Simulation summary

HSE predicts that Ga3 Np1 (P4/mmm) (+2.25% uniaxial strain along [110], other dimensions held) (remark: not the ground state) has a calculated band gap of 0.00 eV.

r²SCAN+rVV10 predicts that Cd1 O2 Pb2 S2 Zn1 (P3m1) has a shear modulus (Hill average) of 24.20 GPa, a Young's modulus (Hill average) of 65.23 GPa, an elastic constant C11 of 105.5 GPa, an elastic constant C12 of 57.24 GPa and an elastic constant C13 of 54.07 GPa.

HSE predicts that Al2InAs3 (Cmc21) (+1.5% uniaxial strain along [001], other dimensions held) has a mean distance to the nearest neighbour of 2.495 Å, a shortest distance from In to its first shell of neighbours of 2.647 Å and a longest distance from In to its first shell of neighbours of 2.660 Å.

r²SCAN predicts that 1T-NiTe₂ (remark: doubtful: it includes the strain energy of another functional's geometry) has a formation energy of -0.22 eV per atom. Experimentally, it has a formation enthalpy of -21 kcal/mol, or -0.304 eV/atom (298 K).

GGA-PBEsol gives Ge3 Pb3 Si2 (R3m) a density of states within about 0.2 eV of the Fermi level of 0.324 states/eV per atom.

r²SCAN+D3(BJ) gives Hf1 Pt1 Te8 Zr2 (P2/m) a density of 7.352 g/cm³, a mean distance to the nearest neighbour of 2.817 Å, a lattice constant a of 6.677 Å, a lattice constant b of 3.996 Å, a lattice constant c of 13.35 Å and a β of the conventional cell of 91.05 °.

r²SCAN gives CdTiVO4 (Cm) a density of states within about 0.2 eV of the Fermi level of 0.256 states/eV per atom, a spin polarisation near the Fermi level of 83.43 % and a largest spin moment on one atom of 2.283 μB.

LAK gives CrBiO3 (Pm-3m) a magnetic moment of 0.00 μB per atom. In the lab, CrBiO3 (C2/c) shows a saturation moment per atom of 0.01 μB (in a saturating field, approximate weak net moment of antiferromagnet, below 120 K).

MACE-MPA-0 (machine-learned potential) gives Ce2Au2O2TeS (Imma) a volume of 20.7 Å³ per atom.

r²SCAN gives Sr3Al3Si2SbO14 (P321) (-0.75% biaxial strain in the (0001) plane) an energy relative to the unstrained cell of 1.016 meV/atom and a mean in-plane stress, positive in tension of -1.430 GPa.

MS1 gives Cl1 Sc1 Se1 (Pmmn) (remark: doubtful: it includes the strain energy of another functional's geometry) a formation energy of -2.02 eV per atom.

r²SCAN predicts that Al1 As1 In2 N2 (P3m1) has a formation energy of -0.29 eV per atom.

GGA-PBEsol gives SrCaNi4F12 (C2/m) (+2% biaxial strain in the (001) plane) a volume of 13.3 Å³ per atom.

GGA-PBEsol predicts that Hf1 Ir1 Mn1 Rh1 (P4̄2m) has a formation energy of -0.56 eV per atom.

HSE predicts that B1 C2 Sc2 W2 (P1) has a formation energy of -0.39 eV per atom.

GGA-PBEsol gives C11b Ti₂Pd (+1.5% uniaxial strain along [001]) a volume of 15.6 Å³ per atom. When unstrained Ti2Pd (I4/mmm) is measured, the volume is 16.00 Å³/atom (diffraction).

GGA-PBEsol gives S2 Se1 Sn1 Zn2 (C2/m) a lowest optical phonon at the zone centre (negative if imaginary) of -98.75 cm⁻¹.

mTASK gives zinc-blende MgSe (F-43m) (+3% biaxial strain in the (001) plane, other dimensions held) a median energy of the optical transitions of 9.241 eV.

GGA-PBEsol gives Ni3 Te4 (C2/m) a density of states within about 0.2 eV of the Fermi level of 0.560 states/eV per atom.

r²SCAN gives C₂₀H₁₄MnO₁₀ (P1̄) (remark: doubtful: it includes the strain energy of another functional's geometry) a formation energy of -0.55 eV per atom.

r²SCAN predicts that Ag1 Al1 Cu1 Ta1 (F4̄3m) (remark: doubtful) has a density of states within about 0.2 eV of the Fermi level of 0.617 states/eV per atom and a mean Fermi velocity of 3.608 10⁵ m/s.

HISS gives CO₂-III (Cmce) (at 0.5 GPa) an electron effective mass of 0.71 electron masses.

r²SCAN+rVV10 predicts that PbSrPBr (R3m) has an electron effective mass of 0.27 electron masses.

BEEF-vdW gives Cd1 Na2 S1 Te1 (P3m1) a volume of 27.3 Å³ per atom.

optB88-vdW gives Ag1 F2 (Cmce) (remark: doubtful: a missing or small moment may come from starting with too little spin, or none) a calculated band gap of 0.00 eV. Experiment gives Ag1 F2 (alpha-Ag1 F2, Pbca) a band gap of 2.2 eV (ceramic, spectroscopic ellipsometry).

revTPSS predicts that Au1 Cs5 O2 Te1 (P4/mmm) (remark: doubtful: it includes the strain energy of another functional's geometry) has a formation energy of -1.03 eV per atom.

PET-OMAD-S (machine-learned potential) gives B3 C1 Hf4 (Pm3̄m) a lowest optical phonon at the zone centre (negative if imaginary) of 126.1 cm⁻¹.

vdW-DF3-opt1 predicts that PdAl2 (Fm-3m) has a volume of 17.1 Å³ per atom.

HSE predicts that In1 Pd2 Pt5 (I4/mmm) has a calculated band gap of 0.00 eV.

SevenNet-0 (machine-learned potential) gives Pb1 Se4 Sn2 Zn1 (Pmm2) a formation energy of -0.45 eV per atom.

evGW@r²SCAN predicts that ordered In₀.₆₂₅Ga₀.₃₇₅S (Pm) has a calculated smallest direct gap of 2.566 eV.

PBEsol+D3(BJ) gives C₇H₇NO₂S₄ (P2₁/c) a hole mass (harmonic mean over directions) of 4.638 m_e.